When TaCo2 [Fd-3m] (treated as non-magnetic) is calculated with WC, the V/N is 12 Å³/atom. Experiment gives TaCo2 (Fd-3m) a volume of 12.59 Å³/atom (diffraction).

When NbSe2 [P63/mmc] is calculated with r2SCAN+D3(BJ), the V/N is 22 Å³/atom. As measured, NbSe2 (P-6m2) has a volume of 22.24 Å³/atom (diffraction).

When WRh3 [P63/mmc] is calculated with PET-OMat-S (machine-learned potential), the V/N is 14 Å³/atom. Experimentally, WRh3 (P63/mmc) has a volume of 14.00 Å³/atom (diffraction).

When CuV2O6 [Amm2] is calculated with HSE06, the V/N is 15 Å³/atom.

We ran TM on Mg2Ni3Si [R-3m] (-3% uniaxial strain along [0001]) and found that its V/N is 13 Å³/atom.

When NiCu6In [P-6m2] is calculated with PBEsol, the V/N is 12 Å³/atom.

When Cu2CdSiS3Te [Cm] is calculated with PBEsol, the V/N is 21 Å³/atom.

When V4ZnC2As [P-6m2] (uniaxial strain ∥ [11-20]: +1.5%) is calculated with HSE12s, the V/N is 12 Å³/atom.